Crystal; Space group; Case; Theory; Remark; Result; measured
BaPbTi2O6; Pmm2; 1 + 1 superlattice; DFT (PBEsol); -; "mass per unit volume 7.092 g cm⁻³; avg. NN distance rNN 2.034 Å; unit-cell parameter a 3.932 Å; unit cell dimension b 5.629 Å; lattice parameter c 5.674 Å; average distance between Ba and its 12 nearest neighbours 2.815 Å"; -
cubic NaLiZn3Te4; P-43m, #215; 1/1 SL; DFT-LDA; -; volume 27.0 Å3/atom; -
tetragonal GaNiZn2Sb2; P-4m2, #115; 1/1 SL; DFT (PBEsol); -; enthalpy of formation -0.03 eV atom⁻¹; -
CdI2; -; nanosheet, 2L, θ = 0°, I aligned over a deeper I atom; DFT-LDA; -; calculated lowest direct bandgap 2.360 eV; -
MgCdHg4Se6; C2; 1 + 1 superlattice; DFT (PBEsol); -; enthalpy of formation -0.39 eV atom⁻¹; -
trigonal RbAu3PBr; P3m1, #156; -; DFT (PBEsol); -; bulk modulus K 16 GPa; -
C15 ZrFe2; -; -; DFT (PBE); -; total magnetic moment per atom 1.00 Bohr magnetons per atom; saturation moment per atom 1.047 μB (4.2 K, saturation magnetization)
Al6SnAu; P4/mmm; 1 + 1 superlattice; DFT (PBEsol); doubtful: the k-mesh, or the interpolation on it, may be too coarse; N(E) within ~0.4 eV of EF 0.435 states/eV per atom; -
C; -; nanosheet, bilayer, 0° twist, C at the hollow site; rev-vdW-DF2; doubtful; vacuum work function 4.44 eV; -
trigonal ordered Hf0.5Ti0.5SeTe; P3m1, #156; -; DFT (r2SCAN); doubtful; N(E) within ~0.4 eV of EF 0.240 states/eV per atom; -
A15 Nb3Pt; Pm-3n; -; rev-vdW-DF2; doubtful: it includes the strain energy of another functional's geometry; enthalpy of formation -0.43 eV atom⁻¹; -
CuPt-ordered GaSb0.5As0.5; -; -; DFT (r2SCAN); -; N(E) within ~0.4 eV of EF 0.025 states/eV per atom; -
trigonal ordered MoSTe0.5Se0.5; P3m1, #156; 1/1 SL; PBE+D3(BJ); -; "mass per unit volume 6.621 g cm⁻³; avg. NN distance rNN 2.480 Å; unit-cell parameter a 3.264 Å; lattice parameter c 12.57 Å; average distance between Se and its 3 nearest neighbours 2.536 Å; average distance between Te and its 3 nearest neighbours 2.707 Å"; -
orthorhombic InBr; Cmcm, #63; -; DFT-LDA; -; effective mass of electrons 0.19 mₑ; -
MoS2; -; nanosheet, bilayer, one layer rotated by 180°, S directly above S; vdW-DF-cx; -; electron affinity χ 4.16 eV; -
orthorhombic TiSiO4; Cmmm, #65; -; DFT (PBEsol); -; effective mass of electrons 0.80 mₑ; -
K2Pb2PSb; P3m1; -; PET-OMAD-S (machine-learned potential); -; volume 33.7 Å3/atom; -
ordered InSe0.5S0.5; -; nanosheet, bilayer, one layer rotated by 180°, Se directly above S; HSE06@PBE; doubtful; electron affinity χ 4.65 eV; -
orthorhombic ZrSnHf2O8; Cmmm, #65; 1/1 SL; SevenNet-l3i5 (machine-learned potential); -; enthalpy of formation -2.99 eV atom⁻¹; -
Zn2PBr; -; nanosheet; PBE+D3(BJ); -; "unit-cell parameter a 3.980 Å; avg. NN distance rNN 2.366 Å; thickness excluding van der Waals radii 3.632 Å"; -
Zn4TeSSe2; P3m1; 3 + 3 superlattice; rev-vdW-DF2; doubtful: the gap is so narrow that the bands may be inverted; hole effective mass mh* harmonically averaged over directions 0.239 mₑ; -
orthorhombic FeCoPtNi; Pmmm, #47; -; DFT-LDA; doubtful: it includes the strain energy of another functional's geometry; enthalpy of formation -0.09 eV atom⁻¹; -
CoCl2; -; nanosheet, 2L, θ = 0°, Cl aligned over a deeper Cl atom; DFT-LDA; -; max. atomic spin moment ms 2.403 Bohr magnetons; -
NaAgSe; P4/nmm; -; MS2; doubtful: it includes the strain energy of another functional's geometry; enthalpy of formation -0.63 eV atom⁻¹; -